Computed values

Crystal  Symmetry  System  expt.  Theory  Remark  Result
BaMg6O(PO4)4 (11-20) surface  No. 166  -  -  r2SCAN  -  ionization potential 6.43 eV
MgCdSn2Sb4  No. 82  -  -  r2SCAN+rVV10  -  shear modulus 19 GPa; Young's modulus 50 GPa
TiTa2N (2 1 0) surface  No. 129  -  -  r2SCAN  -  work function 3.75 eV
Al3O3N  R-3m  -  -  HSE06  -  magnetic moment 0.00 μB/atom
CaMn3Al9  No. 12  -  -  r2SCAN  -  shear modulus 66 GPa; Young's modulus 156 GPa
BaCu2S2  No. 164  -  -  r2SCAN  -  magnetic moment 0.00 μB/atom
zinc-blende MgTe  -  -  -  r2SCAN+rVV10  -  Debye mean of the sound speeds 2.08 km/s; highest sound speed in any direction 4.11 km/s; lowest sound speed in any direction 1.43 km/s; acoustic impedance of a polycrystal 14.6 MRayl; least lattice thermal conductivity at 300 K by Cahill's model 0.39 W/(m K)
Ca8Ta11SbO38  No. 3  -  -  r2SCANh  -  magnetic moment 0.00 μB/atom
1T-HfS2  No. 164  -  refractive index 2.49  r2SCAN, of the electrons alone, at long wavelengths  -  refractive index 2.741; birefringence 0.787
HfMoO4 (1 3 0) surface  No. 65  -  -  r2SCAN+rVV10  -  surface energy 1.54 J/m2
Fe2Ga3  P-3m1  -  -  r2SCAN  the magnetic order is undecided  largest atomic moment 2.44 μB; magnetisation 0.00 T; size of the spin polarisation at Fermi level 0.00 %; lead of parallel spins over the best other order -2 meV per magnetic atom
Nb2MoO6  P42/mnm  -  -  r2SCAN+rVV10  -  density-of-states mass of the electrons 1.56 mₑ; density-of-states mass of the holes 2.70 mₑ; electrons' least distance to the next band, among the states near their edge 0.56 eV; electron mass in the lightest direction 0.95 mₑ; electron mass in the heaviest direction 1.19 mₑ; distance from the electrons' edge to the other spin's 0.00 eV
monoclinic TaTe2  No. 12  -  -  r2SCAN+D4  -  barrier to sliding 3.15 meV/Å²; barrier to sliding, at the harder gap if there are two 3.15 meV/Å²
RbLuSe2  No. 166  -  -  DD-RSH-CAM with spin-orbit coupling  -  calculated band gap 3.20 eV
Sr2Ir2Ge  No. 15  -  -  r2SCAN  -  density 9.17 g/cm³; energy above competing phases -5 meV/atom; cohesive energy 4.90 eV/atom; states at Fermi level 0.21 per eV per atom
La2Bi4O9  C2  -  -  HSE06  -  calculated least direct gap 2.56 eV; calculated band gap with spin-orbit coupling 2.39 eV
LiInGe2O6  No. 15  -  -  r2SCAN  -  density 4.98 g/cm³; energy above competing phases 5 meV/atom; cohesive energy 4.80 eV/atom
Pd2Au  No. 139  -  -  r2SCAN  -  shear modulus 39 GPa; Young's modulus 108 GPa
Sc3BO6 (2 2 1) surface  No. 36  -  -  r2SCAN+rVV10  -  surface energy 1.45 J/m2
PS  No. 60  -  P4S4 (phase not stated): formation enthalpy -170.5 kJ/mol (298 K)  r2SCAN+D4  -  formation energy -0.11 eV/atom
ScSnO (1 0 2) surface  No. 129  -  -  r2SCAN  -  adsorption energy of whole H2 in r2SCAN -0.17 eV
Sr2ZnTeO6  C2/m  -  band gap 4.14 eV (powder, 298 K, diffuse reflectance)  HSE06  -  calculated band gap 3.54 eV
NaLaSn  No. 194  -  -  r2SCANh  -  calculated band gap 0.00 eV
Nb3Te4  P63/m  -  -  LDA  -  density 7.56 g/cm³; energy above competing phases -27 meV/atom; states at Fermi level 0.52 per eV per atom
CaSmAlO4  I4mm  -  -  r2SCAN+rVV10  -  electrons' distance to the next band at their edge 1.97 eV; holes' least distance to the next band, among the states near their edge 0.21 eV; hole mass in the lightest direction 0.84 mₑ; distance from the holes' edge to the other spin's 0.00 eV; holes' distance to the next band at their edge 0.62 eV
K2ZnAlF7  No. 74  -  -  r2SCAN  -  magnetic moment 0.00 μB/atom
ordered In0.5Al0.5N (01-11) surface  No. 156  -  -  r2SCAN  may be polar  surface energy 1.94 J/m2
Zr3Ru5Si2  No. 127  -  -  r2SCAN  -  bulk modulus 214 GPa
LiVO3  R-3  (10-14) surface  -  r2SCAN  -  surface energy 0.45 J/m2
cubic Laves phase HfCo2  -  -  -  r2SCAN  -  magnetic moment 0.68 μB/atom
HfMnNi6  No. 194  -  -  r2SCAN  -  energy of the cheapest swap of two unlike atoms -0.37 eV
CsHg5Cl11  No. 12  -  -  r2SCAN+rVV10  -  shear modulus 8 GPa; Young's modulus 21 GPa